{"formula": "Y5BiTe5", "sg": "#8", "xc": "r2SCAN+rVV10", "average surface energy γ_avg of the Wulff particle [J/m^2]": 0.592, "Wulff area fraction of the main facet family [%]": 61, "equilibrium crystal shape (ECS) flatness": 1.06, "elongation of the equilibrium morphology": 1, "equilibrium morphology sphericity": 0.83, "formation energy of a 5 nm nanoparticle [eV atom⁻¹]": -1.398}
{"formula": "ZnRh2O4 spinel", "xc": "r²SCAN", "volume per atom [Å³/atom]": 11.1, "measured": "volume 11.12 Å³/atom (diffraction)"}